HgCl (I4/mmm); HSE06+D3 (remark: the highest of several in any direction); long-wavelength LO phonon frequency ω_LO 289 cm^-1
orthorhombic OsSb2 (Pnnm), on the r2SCAN structure; DD-RSH-CAM with spin-orbit coupling; calculated energy gap 0.75 eV; vs measured: band gap 0.21 eV (powder, 298 K, diffuse reflectance)
cubic HgCr2S4 (Fd-3m); LAK; spin magnetic moment μ_S on the chromium atom 2.84 μ_B; vs measured: ordered moment 2.71 μB (for Cr, 4.2 K)
monoclinic Li3NiCoMnO6 (C2); RPBE (remark: without LO-TO splitting); highest Γ-point phonon frequency 551 cm^-1